Computed values

GFN1-xTB (tight binding) run on B2AsP (#115), 1 + 1 superlattice finished: volume = 12.5 Å^3/atom
LDA run on Sn2CuIn (#123) finished: volume = 21.3 Å^3/atom
HSE06 run on Zr2MnFeRu4 (#139) finished: volume = 15.3 Å^3/atom
r2SCAN+SOC run on CuTi2Sb2P (#8) finished: volume = 18.2 Å^3/atom
optB88-vdW run on Ti3Al (#194) finished: volume = 16.5 Å^3/atom; vs experimental value: volume = 16.72 Å³/atom (300 K, diffraction)
GAM run on NbWMo3 (#63) finished: volume = 16.2 Å^3/atom
r²SCAN run on ordered Ga0.75Al0.25As (#115) finished: volume = 22.8 Å^3/atom
PET-OMAD-S (machine-learned potential) run on MoN (#194), +1.2% biaxial strain in the (10-10) plane finished: volume = 10.0 Å^3/atom; vs experimental value: unstrained MoN (P63mc): volume = 10.01 Å³/atom (diffraction)
r2SCAN+rVV10 run on SrNiAgZn2 (#63) finished: volume = 19.3 Å^3/atom
r2SCAN+D3(BJ)-ATM run on K2MgSiS4 (#121) finished: volume = 22.9 Å^3/atom
GGA-PBEsol run on PdGe2 (Pnnm) finished: volume = 17.3 Å^3/atom
r²SCAN run on ZnAg (#164) finished: volume = 15.8 Å^3/atom; vs experimental value: ZnAg (Pm-3m): volume = 15.72 Å³/atom (diffraction)
MACE-MPA-0 (machine-learned potential) run on ordered Hg0.75Zn0.25S0.75Se0.25 (#156) finished: volume = 26.1 Å^3/atom
vdW-DF3-opt2 run on Cd2AsI (#122), at 2 GPa finished: volume = 32.3 Å^3/atom
PET-OMat-S (machine-learned potential) run on rhombohedral LaFeO3, -2% uniaxial strain along [0001] finished: volume = 12.4 Å^3/atom; vs experimental value: unstrained LaFeO3 (Pnma): volume = 12.14 Å³/atom (275 K, diffraction)
N12-SX run on Na2PbSnCl6 (R3) finished: volume = 29.3 Å^3/atom